Calculated properties

Compound & Space group & Case & measured & Functional & Cell volume per atom [Å3/atom] \\
\hline
Be$_3$MnN$_3$ & Cmcm & - & - & r2SCAN meta-GGA & 7.6 \\
Cs2MnVF6 & Fm-3m & - & - & r2SCAN meta-GGA & 15.8 \\
Y$_3$Co$_2$N$_3$ & I4/mmm & - & - & r2SCAN meta-GGA & 14.4 \\
Rb$_2$FeF$_4$ & I4/mmm & - & - & r2SCAN+U & 17.4 \\
Ca3Fe2O4Br2 & I4/mmm & - & - & r2SCAN+rVV10 & 15.8 \\
K$_8$Cu$_3$O$_8$ & P$\bar{1}$ & - & - & r2SCAN meta-GGA & 16.7 \\
BaIn$_2$Te$_4$ & Cccm & - & - & HSEsol & 36.9 \\
Li$_2$Ba$_2$BeSi$_5$O$_{14}$ & P2 & - & - & r2SCAN meta-GGA & 12.2 \\
PBr2Cl11 & C2 & - & - & r2SCAN+D4 & 31.3 \\
Rb$_2$CoS$_2$ & Ibam & - & - & r2SCAN+rVV10 & 27.6 \\
Mn$_2$CuGe & P4/nmm & - & - & r2SCAN+rVV10 & 13.0 \\
BaSr$_3$SbI$_5$ & Cm & - & - & r2SCAN+D3 & 45.5 \\
K$_2$CuSbCl$_6$ & Fm$\bar{3}$m & - & - & r2SCAN+rVV10 & 26.3 \\
CsAu & F-43m & - & CsAu (Pm-3m): volume 38.60 Å³/atom (293 K, diffraction) & r2SCAN meta-GGA & 67.2 \\
vacancy-ordered double perovskite Cs$_2$ZrI$_6$ & - & - & - & GGA-PBE & 48.2 \\
tetragonal BaCoS$_2$ & - & - & volume 23.32 Å³/atom (diffraction) & r2SCAN meta-GGA & 22.5 \\
NaSbF$_6$ & R$\bar{3}$ & - & NaSbF6 (Fm-3m): volume 17.13 Å³/atom (diffraction) & GGA-PBE & 18.3 \\
Li$_3$MnO$_4$ & Pmn2$_1$ & - & - & r2SCAN meta-GGA & 10.3 \\
W2CoNiSi2 & Amm2 & - & - & r2SCAN meta-GGA & 12.0 \\
Co3PtH & Pm-3m & - & - & GGA-PBEsol & 9.7 \\
Sc$_3$RhO$_6$ & R$\bar{3}$ & - & - & r2SCAN+rVV10 & 11.5 \\
Cs$_2$SCl$_4$ & P4/mmm & - & - & GGA-PBE & 39.3 \\
Sr$_{49}$Zn$_{26}$ & P2/m & spin polarization neglected & - & r2SCAN meta-GGA & 40.8 \\
NaCa7 & Im-3m & - & - & r2SCAN meta-GGA & 42.6 \\